Simulation summary

Task: estimate the PBEsol result for hexagonal SrIn [P6_3/mmc].
Answer: Debye temperature ΘD from the average sound velocity 165.8 K

Task: estimate the mBJ result for rhombohedral AcCd2BiO6 [R3] (-3.6% biaxial strain parallel to (0001)).
Answer: theoretical Eg 2.49 eV

Q: What does MACE-MPA-0 (machine-learned potential) give for rhombohedral Ni3Pb4 [R-3m]?
A: The atomic volume is 21.5 Å^3/atom.

Task: estimate the r²SCAN result for monoclinic YAgSe2 [C2/m].
Answer: hole effective mass mh* harmonically averaged over directions 0.396 mₑ

Task: estimate the MS-B86bl result for MAX-phase V2GaC.
Answer: average DOS within approximately ±0.2 eV of the Fermi level 0.570 states/eV per atom

Task: estimate the HSE06 result for As4N6O [Pnnm] (remark: doubtful).
Answer: hole effective mass mh* harmonically averaged over directions 2.288 mₑ

Task: estimate the HSE06+D3(BJ) result for monoclinic C2H8IN [C2/m].
Answer: electron effective mass m* 0.77 mₑ

Task: estimate the MS2 result for hexagonal Ti2PSn [P6_3/mmc].
Answer: formation energy -0.81 eV atom⁻¹

Q: What does HSE06 give for rhombohedral CuNiO2 [R-3m] (same cell size and shape as CuFeO2) (remark: doubtful: a control may not isolate what it is meant to, or may not be quite as described)?
A: The maximum site-projected spin moment is 1.300 Bohr magnetons.

Q: What does SevenNet-0 (machine-learned potential) give for PdV2AsTe [P21/m]?
A: The formation energy is -0.38 eV atom⁻¹.

Q: What does MACE-MPA-0 (machine-learned potential) give for tetragonal LaFe4Al8 [I4/mmm] (under an applied pressure of 5 GPa)?
A: The C44 is 60.63 GPa, the Poisson's ratio (Hill) is 0.246, the longitudinal wave speed cL in a polycrystal is 6.804 km s⁻¹, the transverse elastic wave velocity in the polycrystal is 3.948 km s⁻¹ and the Debye temperature ΘD from the average sound velocity is 535.5 K.

Q: What does HSE06 give for tetragonal MgSn3O4 [P4mm] (under an applied pressure of 2 GPa)?
A: The theoretical Eg is 1.11 eV.

Task: estimate the HSE06 result for CaSn2S3 [P-3m1].
Answer: theoretical Eg 0.98 eV

Task: estimate the r2SCAN+rVV10 result for tetragonal RuCu2O5 [I4mm].
Answer: average DOS within approximately ±0.2 eV of the Fermi level 0.225 states/eV per atom

Q: What does LDA give for hexagonal CrCo [P-6m2]?
A: The average DOS within approximately ±0.2 eV of the Fermi level is 1.181 states/eV per atom, the Fermi-surface average of vF is 3.162 10⁵ m/s and the total-energy difference E − E_P4/mmm is 72.86 meV atom⁻¹.

Q: What does MACE-MPA-0 (machine-learned potential) give for hexagonal NbAg2 [P6/mmm] (same cell size and shape as NbCu2)?
A: The G_VRH is 115.9 GPa, the polycrystalline Young's modulus (Hill) is 317.5 GPa, the C11 is 672.3 GPa, the C12 is 372.1 GPa, the C13 is 252.5 GPa and the C33 is 592.8 GPa.

In experiments on unstrained GaSe (P63/mmc), the volume is 24.13 Å³/atom (diffraction).
Q: What does rev-vdW-DF2 give for γ-GaSe [R3m] (ε_[11-20] = +0.5%, uniaxial)?
A: The atomic volume is 25.0 Å^3/atom.

Q: What does HSE06 give for orthorhombic Ca2LaAgSe4 [Cmmm] (remark: doubtful)?
A: The electron effective mass m* is 0.52 mₑ.

Task: estimate the PBEsol result for Cd5MgSe4Te2 [P3m1] (+0.8% uniaxial strain along [11-20]).
Answer: energy difference ΔE with respect to the unstrained lattice 0.202 meV atom⁻¹ and tension-positive uniaxial stress 0.320 GPa

Q: What does r²SCAN give for HfZr2VN4 [Cm] (+0.75% uniaxial strain along [100])?
A: The magnetization M is 0.00 μB per atom.

Task: estimate the RS-DDH result for monoclinic BeHgZn2S3Se [Cm].
Answer: theoretical Eg 2.28 eV

Q: What does r²SCAN give for rhombohedral AgCu3S2 [R-3m]?
A: The theoretical Eg is 0.00 eV.

Task: estimate the PBEsol result for trigonal MgPb5Se2Te4 [P3m1] (remark: without LO-TO splitting).
Answer: top zone-centre optical mode 204 1/cm

Q: What does PET-OMat-S (machine-learned potential) give for tetragonal Co2AuSn [P4/mmm] (remark: without LO-TO splitting)?
A: The top zone-centre optical mode is 223 1/cm.